hybrid DFT (HSE06) gives SnCd2GeO6 (#146) a theoretical smallest valence-to-conduction band gap at the same k-point of 2.150 eV.
DFT (PBEsol) predicts that Sn2Ni3Sb2 (#12) (+0.75% shear strain between [010] and [100]) has a N(E) within ~0.2 eV of E_F of 0.432 states/eV per atom, an E_strain of 0.157 meV atom⁻¹ and a tangential stress of 0.381 GPa.
DFT (PBEsol) predicts that GaAlBaO3F2 (#190) has a V/N of 13 A^3/atom.
DFT (PBE) gives MoWN2 (#164) (-1% biaxial strain in the (0001) plane) an a of 2.830 Å, a length of lattice vector c of 5.782 Å, a crystal density of 12.74 g/cm3, a mean NN distance of 2.179 Å, a shortest N nearest-neighbour distance of 2.177 Å and a maximum distance from N to its first-shell neighbors of 2.186 Å.
LAK predicts that NiO (nickel oxide) (#166) has a magnetic moment of 0.0 μB per atom.
PET-MAD-S 1.6 (machine-learned potential) gives GaPb2SbO6 (#123) an isotropic shear modulus μ (Hill approximation) of 92.25 GPa, a VRH Young's modulus of 233.6 GPa, a single-crystal elastic constant C11 of 313.5 GPa, a single-crystal elastic constant C12 of 104.8 GPa, a single-crystal elastic constant C13 of 104.2 GPa and a single-crystal elastic constant C33 of 253.0 GPa.
LAK gives PtTaSe4 (#15) (+1.5% uniaxial strain along [010]) a N(E) within ~0.4 eV of E_F of 0.483 states/eV per atom.
DFT (PBE) predicts that Zn2HgCdTe4 (#156) has an electron band mass of 0.04 m_e.
In the lab, BaF2 (Fm-3m) shows an electronic permittivity of 2.16 and a refractive index of 1.458 (at 4000 nm). DFT (PBE) gives cubic BaF2 (Fm-3m) a frequency of the lowest Γ-point optical mode (negative values denote imaginary frequencies) of 170.1 cm^-1, an average ε_∞ of 2.317, a polarization-averaged long-wavelength refractive index of 1.522 and a birefringence (n_e − n_o) of 0.000.
DFT (PBE) predicts that SnTiS4 (#74) (-1% uniaxial strain along [010]) has a V/N of 22 A^3/atom.
DFT (PBE) gives WZrC2 (#187) (+2% biaxial strain in the (0001) plane, other dimensions held) a N(E) within ~0.2 eV of E_F of 0.667 states/eV per atom, a ⟨v_F⟩ of 2.894 10⁵ m/s, an E_strain of 17.91 meV atom⁻¹ and a half-trace of the in-plane stress tensor (compression negative) of 11.64 GPa.
DFT (PBE) gives TiZrSr2O6 (#99) (remark: without LO-TO splitting) a maximum zone-center phonon frequency (no LO-TO splitting) of 764 cm^-1.
MACE-MPA-0 (machine-learned potential) gives CuHgC2O6 (#148) a V/N of 11 A^3/atom.
rev-vdW-DF2 gives AlCuPt (#156) (at 9 GPa) a V/N of 14 A^3/atom.
PBE+D3(BJ) gives LuTaS2Se2 (Pm) a N(E) within ~0.2 eV of E_F of 0.135 states/eV per atom.
DFT (PBEsol) gives WTaCSi (#12) (+2.4% biaxial strain in the (001) plane, other dimensions held) a N(E) within ~0.2 eV of E_F of 0.419 states/eV per atom, an E_strain of 26.76 meV atom⁻¹ and a half-trace of the in-plane stress tensor (compression negative) of 13.17 GPa.
DFT (PBE) gives MgGeN2 (R3m) (at 15 GPa) a frequency of the lowest Γ-point optical mode (negative values denote imaginary frequencies) of 140.3 cm^-1.
PBE0 gives HfGeSi2O8 (#119) a theoretical band-gap energy of 4.0 eV.
Experimentally, unstrained MoN (P63mc) has a volume of 10.01 Å³/atom (diffraction). DFT (PBE) predicts that δ3-molybdenum mononitride (-1% uniaxial strain along [0001]) has a V/N of 10 A^3/atom.
DFT (PBEsol) gives a two-dimensional structure of MoS2 (molybdenum disulfide) (+2.4% biaxial strain in its plane) an ionization energy of 5.8 eV.
DFT (PBE) predicts that HgCd4Se2Te3 (#44) (-0.5% biaxial strain in the (100) plane) has an E_strain of 0.303 meV atom⁻¹ and a half-trace of the in-plane stress tensor (compression negative) of -0.302 GPa.
DFT (PBEsol) gives AlGaInN3 (#9) a V/N of 12 A^3/atom.
PET-OMat-S (machine-learned potential) predicts that MnCo6O8 (#225) (remark: not the ground state) has a polycrystalline longitudinal sound velocity of 6.312 km/s, a polycrystalline transverse sound velocity of 3.280 km/s and a Debye temperature Θ_D from the average sound velocity of 500.5 K.
DFT (PBE) gives Pt3Cu (Pmmm) (at 2.5 GPa) a frequency of the lowest Γ-point optical mode (negative values denote imaginary frequencies) of 67.20 cm^-1.
DFT (PBEsol) predicts that Sr2PtSeO6 (C2/m) has a V/N of 15 A^3/atom.
DFT (r2SCAN) predicts that a two-dimensional structure of GeSe (germanium selenide) (+3% biaxial strain in its plane) has an electron band mass of 0.23 m_e.
optB86b-vdW gives AgAu2Sb (#38) (remark: doubtful: it includes the strain energy of another functional's geometry) a formation energy from the elements of 0.0 eV/atom.
In experiments on ZnLa (Pm-3m), a = 3.76 Å (diffraction). DFT (PBEsol) predicts that ZnLa (#221) has an a of 3.690 Å, a crystal density of 6.752 g/cm3 and a mean NN distance of 3.196 Å.
DFT (r2SCAN) predicts that SnInCu (#107) (remark: doubtful) has a N(E) within ~0.2 eV of E_F of 0.464 states/eV per atom and a ⟨v_F⟩ of 9.718 10⁵ m/s.
PBE+U gives VAgLa4O8 (#65) a formation energy from the elements of -3.0 eV/atom.
DFT (LDA) predicts that AgNi (#221) has a magnetic moment of 0.1 μB per atom.
HSE06@PBE predicts that Al2PAs (#160) has a theoretical band-gap energy of 2.1 eV.